Computed values

1. rhombohedral CuFeSeTe (space group R3m, no. 160): PBEsol a 3.542 Å, c-axis lattice parameter 19.35 Å, ρ 7.721 g cm⁻³, nearest-neighbor distance averaged over all atoms 2.551 Å
2. 312 MAX phase Ti3C2Ge: PBE a 3.097 Å, c-axis lattice parameter 17.91 Å, ρ 5.366 g cm⁻³, nearest-neighbor distance averaged over all atoms 2.222 Å, minimum distance from C to its nearest neighbors 2.091 Å, longest C bond length in the first coordination shell 2.200 Å [experiment: a = 3.09, c = 17.76 Å, density = 5.55 g/cm³]
3. MnP-type PdGe: PBE a 5.834 Å, lattice parameter b 3.586 Å, c-axis lattice parameter 6.329 Å, ρ 8.982 g cm⁻³, nearest-neighbor distance averaged over all atoms 2.517 Å, minimum distance from Ge to its nearest neighbors 2.517 Å [experiment: a = 5.782, b = 3.481, c = 6.259 Å (on the paper's own axes)]
4. rhombohedral LaYAl2O6 (space group R32, no. 155): PBEsol a 5.309 Å, c-axis lattice parameter 12.85 Å, ρ 5.998 g cm⁻³, nearest-neighbor distance averaged over all atoms 1.983 Å
5. hexagonal Al2SeS (space group P-6m2, no. 187), -1.2% biaxial strain in the (0001) plane: PBE+D3(BJ) a 3.593 Å, c-axis lattice parameter 16.08 Å, ρ 3.047 g cm⁻³, nearest-neighbor distance averaged over all atoms 2.370 Å, minimum distance from S to its nearest neighbors 2.324 Å, longest S bond length in the first coordination shell 2.324 Å
6. tetragonal Sc5GaN6 (space group P4/mmm, no. 123), -2% biaxial strain in the (001) plane: PBEsol a 3.083 Å, c-axis lattice parameter 13.45 Å, ρ 4.918 g cm⁻³, nearest-neighbor distance averaged over all atoms 2.179 Å, minimum distance from N to its nearest neighbors 2.176 Å, longest N bond length in the first coordination shell 2.284 Å
7. trigonal Cu2AsCl (space group P3m1, no. 156): PBEsol a 3.321 Å, c-axis lattice parameter 6.934 Å, ρ 5.955 g cm⁻³, nearest-neighbor distance averaged over all atoms 2.351 Å, minimum distance from Cl to its nearest neighbors 2.241 Å, longest Cl bond length in the first coordination shell 2.468 Å
8. PdIn (space group Pm-3m): PBEsol a 3.249 Å, ρ 10.71 g cm⁻³, nearest-neighbor distance averaged over all atoms 2.814 Å, minimum distance from In to its nearest neighbors 2.814 Å, longest In bond length in the first coordination shell 2.814 Å [experiment: a = 3.25 Å (B2)]